{"formula": "orthorhombic HgW4S8", "sg": "Amm2, orthorhombic", "xc": "HSE06", "theoretical smallest direct gap [eV]": 1.63, "theoretical energy gap including spin-orbit interaction [eV]": 0.99}
{"formula": "orthorhombic CaY4AgSiBi", "sg": "Fmmm, orthorhombic", "case": "neutral Bi vacancy (V(Bi)), Bi-rich conditions", "xc": "PBEsol", "formation energy [eV]": 3.76}
{"formula": "triclinic Pt3GaSi5", "sg": "P-1, triclinic", "xc": "r²SCAN", "G-modulus [GPa]": 39, "Young's modulus E [GPa]": 107}
{"formula": "Cu2Nb3O10", "sg": "P21/c", "xc": "r²SCAN", "highest magnetic moment on any atom [Bohr magnetons]": 0.87, "net magnetization [T]": 0.21, "spin polarization ratio at the Fermi energy (absolute value) [%]": 100, "FM stabilisation energy against the most favourable competing order [meV per magnetic atom]": 6}
{"formula": "tetragonal SrCa2AlO4F", "sg": "I4/mcm, tetragonal", "xc": "r²SCAN", "average volume per atom [Å3/atom]": 12.6}
{"formula": "trigonal Sc2Ga4O9", "sg": "P-3c1, trigonal", "xc": "HSE06", "n-type Fermi surface complexity factor Nv*K* from HSE06": 1, "effective mass m* of electrons along the axis of smallest mass from the HSE06 hybrid functional [m_e]": 0.37, "maximum eigenvalue of the electron effective mass tensor at the HSE06 level [m_e]": 0.40, "min[E_CB2(k) − E_CB1(k)] for k near the CBM (HSE06) [eV]": 1.15, "assured electron complexity factor (HSE06)": 1, "assured m*_DOS,e (HSE06) [m_e]": 0.37}
{"formula": "langasite-type Sr3Ga3TaSi2O14", "xc": "HSE06", "remark": "without LO-TO splitting", "highest Γ-point phonon frequency [cm^-1]": 1006}
{"formula": "monoclinic FeCoAs4", "sg": "P2/m, monoclinic", "xc": "r²SCAN", "remark": "the magnetic order is undecided", "magnetization M [μ_B/atom]": 0.00}
{"formula": "MoB", "sg": "I41/amd", "case": "(112) surface", "xc": "r²SCAN", "workfunction [eV]": 4.76}
{"formula": "monoclinic CsCuHfSe3", "sg": "P21/m, monoclinic", "xc": "HSE06", "theoretical VBM–CBM gap [eV]": 1.13, "lab value": "CsCuHfSe3 (Cmcm): band gap 1.2 eV (powder, diffuse reflectance)"}
{"formula": "cubic Zn4SeS3", "sg": "P-43m, cubic", "case": "P-on-S substitution (P(S))", "xc": "r²SCAN+rVV10, against HSE06's band edges", "position of the defect's donor level below E_CBM [eV]": 2.98, "dopant acceptor ionisation energy from the valence-band edge [eV]": 0.88, "ionisation energy of the defect's deepest level with respect to the closer band edge [eV]": 0.88}
{"formula": "orthorhombic Y3Si4", "sg": "Cmcm, orthorhombic", "xc": "r²SCAN+rVV10", "bulk modulus B [GPa]": 81}
{"formula": "tetragonal Sc4Ir3Sn", "sg": "P4/mmm, tetragonal", "xc": "r²SCAN", "bulk modulus B [GPa]": 145}
{"formula": "GeSi2N4", "sg": "I-42d", "xc": "HSE06", "theoretical VBM–CBM gap [eV]": 4.86}
{"formula": "rhombohedral V14Mo14O76Te", "sg": "R3, rhombohedral", "xc": "HSE06", "theoretical energy gap including spin-orbit interaction [eV]": 1.06}
{"formula": "tetragonal Ba2Ti5O9", "sg": "P4/mmm, tetragonal", "xc": "r²SCAN", "remark": "the magnetic order is undecided", "magnetization M [μ_B/atom]": 0.02}